DFT results

PBE run on rock-salt InSe finished: bulk modulus B = 50 GPa [experimental value: bulk modulus 51.2 GPa (rock-salt, high-pressure phase, equation of state extrapolated to zero pressure, powder XRD)]
SevenNet-0 (machine-learned potential) run on rhombohedral AlInO₃ [No. 155] finished: bulk modulus B = 179 GPa
PET-OMat-S (machine-learned potential) run on cubic MoRuSi [No. 216], at the lattice parameters of MoCoSi finished: bulk modulus B = 369 GPa
PET-OMAD-S (machine-learned potential) run on ferroelectric LiNbO₃ [No. 161] finished: bulk modulus B = 111 GPa [experimental value: bulk modulus 112 GPa]
PBEsol run on MnRh2Lu [Fm-3m], on the lattice of MnRh2Ti finished: bulk modulus B = 260 GPa
Stillinger-Weber (force field) run on rhombohedral Cd₅S₄Te [No. 160] finished: bulk modulus B = 58 GPa
PBE run on trigonal Ca₂Zn₂S₃Se [No. 156] finished: bulk modulus B = 46 GPa
MACE-MPA-0 (machine-learned potential) run on MgCdSn2O6 [R3] finished: bulk modulus B = 134 GPa
PET-OMat-S (machine-learned potential) run on Ni4TiAl3 [Im-3m], on the lattice of Ni4Al3Sn finished: bulk modulus B = 125 GPa
PBE run on L12 PtPd3 [Pm-3m], on the lattice of MnPd3 finished: bulk modulus B = 207 GPa
PBEsol run on TiNiGe half-Heusler finished: bulk modulus B = 160 GPa
LDA run on B2 RhAl [No. 221] finished: bulk modulus B = 226 GPa
PBEsol run on cubic NaCsGeF₆ [No. 216] finished: bulk modulus B = 29 GPa
PBE run on Mg2Si [Fm-3m] finished: bulk modulus B = 54 GPa [experimental value: bulk modulus 55 GPa]
PET-OMat-S (machine-learned potential) run on dhcp Ag finished: bulk modulus B = 88 GPa [experimental value: Ag (Fm-3m): bulk modulus 100.7 GPa (298 K, isothermal)]
PBE+D4 run on cubic K₃SbTe₄ [No. 217] finished: bulk modulus B = 14 GPa
PET-OMat-S (machine-learned potential) run on orthorhombic PtPd₂GaAl₂ [No. 65] finished: bulk modulus B = 151 GPa
r²SCAN run on bcc Fe finished: bulk modulus B = 176 GPa [experimental value: bulk modulus 169.8 GPa (bcc)]
PBEsol run on tetragonal TeMoO₆ [No. 99] finished: bulk modulus B = 181 GPa
PET-OMat-S (machine-learned potential) run on trigonal SnSi₅ [No. 156] finished: bulk modulus B = 74 GPa
PBE run on cubic Li₂AgAu [No. 225] finished: bulk modulus B = 50 GPa
PET-OMat-S (machine-learned potential) run on Cd2GaTaAs4 [Pmm2] finished: bulk modulus B = 52 GPa
PBE run on 2H-ZnS finished: bulk modulus B = 70 GPa [experimental value: bulk modulus 76.4 GPa (single crystal)]
SevenNet-l3i5 (machine-learned potential) run on MoSiC2 [P63mc] finished: bulk modulus B = 272 GPa
RPBE+D3 run on zinc-blende GaSb finished: bulk modulus B = 48 GPa [experimental value: bulk modulus 56.3 GPa (zincblende)]
PBE run on rhombohedral HgCdSeTe [No. 160] finished: bulk modulus B = 38 GPa
PBE run on Sc2InGaO6 [P-3m1] finished: bulk modulus B = 153 GPa
SevenNet-0 (machine-learned potential) run on tetragonal ScGaN₂ [No. 123], pressurized to 6 GPa finished: bulk modulus B = 246 GPa
PBEsol run on CoFe [Pm-3m] finished: bulk modulus B = 217 GPa [experimental value: bulk modulus 188 GPa (300 K)]
PET-OMAD-S (machine-learned potential) run on tetragonal InGa₃Tl₂P₆ [No. 115] finished: bulk modulus B = 67 GPa
SevenNet-0 (machine-learned potential) run on orthorhombic Ta₂NbP₃ [No. 38] finished: bulk modulus B = 176 GPa
MACE-MPA-0 (machine-learned potential) run on rhombohedral CuScSn₂O₆ [No. 146] finished: bulk modulus B = 131 GPa